DFT results

Ni3Sn2Bi2 [Cm, No. 8], under biaxial strain of -3% in the (010) plane, other dimensions fixed by PBEsol => mean nearest-neighbour distance 2.573 Å, min. Bi–1NN distance 2.566 Å, d_max from Bi to its first coordination shell 2.735 Å
Li3Au [Fm-3m, No. 225] by vdW-DF2 (remark: without LO-TO splitting) => maximum zone-center phonon frequency (no LO-TO splitting) 371 cm^-1
BaSrZr2O6 [P4/mmm, No. 123], +2.25% [100]/[001] shear strain by LDA => calculated band-gap energy 3.07 eV
Ba2TiSnO6 [P4mm, No. 99], +1% isotropic strain within the (001) plane by PBE => lattice parameter a 5.840 Å, c 4.178 Å, calculated density 6.260 g cm⁻³, mean nearest-neighbour distance 2.163 Å, min. Ba–1NN distance 2.892 Å, d_max from Ba to its first coordination shell 2.985 Å
FeVO4 [Cmmm, No. 65] by PBEsol => average volume per atom 9.1 A^3/atom [lab value: FeVO4 (Cmcm): volume 11.86 Å³/atom (diffraction)]
Ge2InScTe5 [P3m1, No. 156] by rev-vdW-DF2 => E_form -0.43 eV per atom
Fe3Co2Ni7 [P-4m2, No. 115], -1.2% isotropic strain within the (001) plane by PBEsol => lattice parameter a 3.459 Å, c 10.50 Å, calculated density 9.200 g cm⁻³, mean nearest-neighbour distance 2.446 Å, min. Co–1NN distance 2.446 Å, d_max from Co to its first coordination shell 2.459 Å
YCrAsS [P4/nmm, No. 129] by HSE03 => magnetization M 0.00 μB/atom